{"formula": "Ba2BiO6Ta", "sg": "Pmm2", "case": "+3% uniaxial strain along [001]", "xc": "HSE06@PBE", "computed E_g [eV]": 3.0, "experiment": "Ba2BiO6Ta (R-3): band gap 3.2 eV (film, 40 nm, optical absorption)"}
{"formula": "C4Ge2Hf3Pb3", "sg": "P3m1", "xc": "LDA", "computed E_g [eV]": 0.0}